Q: What does HSE give for tetragonal MnNb2O6 [P4_2/mnm] (on the lattice of MgNb2O6)?
A: The highest spin moment of any atom is 4.469 μ_B.

Q: What does GGA-PBE give for tetragonal Sr2RuNbO6 [I4/m] (-1.5% biaxial strain in the (001) plane)?
A: The magnetization M is 0.09 Bohr magnetons per atom.

Q: What does PET-MAD-S 1.6 (machine-learned potential) give for PtSnO2 [R-3m]?
A: The elastic stiffness c44 is 14.58 GPa, the Poisson's ratio νH in the Hill approximation is 0.411, the longitudinal wave velocity of the polycrystalline aggregate is 4.187 km s⁻¹, the shear sound speed (polycrystalline) is 1.631 km s⁻¹ and the ΘD (elastic) is 226.1 K.

Q: What does PET-OMat-S (machine-learned potential) give for monoclinic TiSiGe [C2/m] (+2.4% biaxial strain in the (001) plane)?
A: The E(ε) − E(0) is 9.299 meV per atom and the mean in-plane normal stress in the tension-positive convention is 3.926 GPa.

Task: estimate the r²SCAN result for orthorhombic AlB2N3 [Cmc2_1] (at 4 GPa).
Answer: maximum distance from Al to its first-shell neighbors 1.851 angstrom and relative volume change -1.323 %

Q: What does MACE-MPA-0 (machine-learned potential) give for ZrTiH4 [C2/m] (remark: doubtful; without LO-TO splitting)?
A: The ω_max(Γ) is 1259 cm-1.

Measurements on unstrained MnGeO3 (R-3) find an ordered moment of 4.6 μB (for Mn, 4.2 K, time-of-flight neutron powder diffraction).
Task: estimate the GGA-PBE result for ilmenite-type MnGeO3 [R-3] (+0.8% biaxial strain in the (0001) plane).
Answer: highest spin moment of any atom 4.765 μ_B

When CdTe (F-43m) is measured, the volume is 34.01 Å³/atom (diffraction).
Task: estimate the PET-OMat-S (machine-learned potential) result for NaCl-type CdTe.
Answer: atomic volume 28.9 Å³/atom

Task: estimate the optB88-vdW result for cubic Zn2SSe [F-43m].
Answer: E − E(R3m ordering) 0.170 meV per atom

Task: estimate the SevenNet-l3i5 (machine-learned potential) result for monoclinic ScGaSnO5 [P2/m].
Answer: minimum optical phonon frequency ω_min at the Γ point (imaginary modes negative) 57.86 cm-1

Q: What does MACE-MPA-0 (machine-learned potential) give for orthorhombic TiWC2 [Pmm2] (remark: without LO-TO splitting)?
A: The ω_max(Γ) is 601 cm-1.

Task: estimate the r²SCAN result for monoclinic BaZrAl8 [C2/m].
Answer: atomic volume 20.7 Å³/atom

Q: What does GGA-PBEsol give for cubic Li3As [Fm-3m]?
A: The bulk elastic modulus is 41 GPa.

Q: What does GGA-PBEsol give for NbSi4CGe4 [R3m]?
A: The atomic volume is 19.1 Å³/atom.

Q: What does GGA-PBEsol give for tetragonal SrVBi2 [I4/mmm]?
A: The elastic stiffness c13 is 28.64 GPa, the elastic stiffness c33 is 48.38 GPa, the elastic stiffness c44 is 24.33 GPa and the highest spin moment of any atom is 2.512 μ_B.

Task: estimate the r²SCAN result for monoclinic NbTi5C2N2 [C2] (-1% biaxial strain in the (001) plane).
Answer: maximum distance from N to its first-shell neighbors 2.135 angstrom and out-of-plane strain ε⊥ for the (001) orientation 0.653 %

Task: estimate the optB88-vdW result for cubic CuCd [Pm-3m] (+1% biaxial strain in the (001) plane) (remark: without LO-TO splitting).
Answer: ω_max(Γ) 149 cm-1

Q: What does r²SCAN+rVV10 give for monoclinic In3B4N7 [Cm] (at 2 GPa)?
A: The atomic volume is 11.5 Å³/atom.

Task: estimate the r²SCAN result for orthorhombic CdZn3S2Te2 [Cmm2] (-1% biaxial strain in the (010) plane).
Answer: E(ε) − E(0) 1.805 meV per atom and mean in-plane normal stress in the tension-positive convention -1.038 GPa

Task: estimate the PET-MAD-S 1.6 (machine-learned potential) result for monoclinic ScVMo2 [P2/m].
Answer: minimum optical phonon frequency ω_min at the Γ point (imaginary modes negative) 150.6 cm-1

Task: estimate the GGA-PBEsol result for SrCuZnGe2 [I-4m2] (+1.5% biaxial strain in the (001) plane).
Answer: atomic volume 19.0 Å³/atom

Task: estimate the rev-vdW-DF2 result for an isolated sheet of GeSc2SeTe3 (+1% biaxial strain in its plane).
Answer: calculated band-gap energy 0.00 eV

Task: estimate the DFT-LDA result for AlInO3 [R3c] (-4.5% uniaxial strain along [11-20], other dimensions held).
Answer: minimum optical phonon frequency ω_min at the Γ point (imaginary modes negative) 154.0 cm-1

Q: What does r²SCAN give for cubic GeC7 [P-43m] (-1% biaxial strain in the (001) plane)?
A: The me* is 0.41 m₀.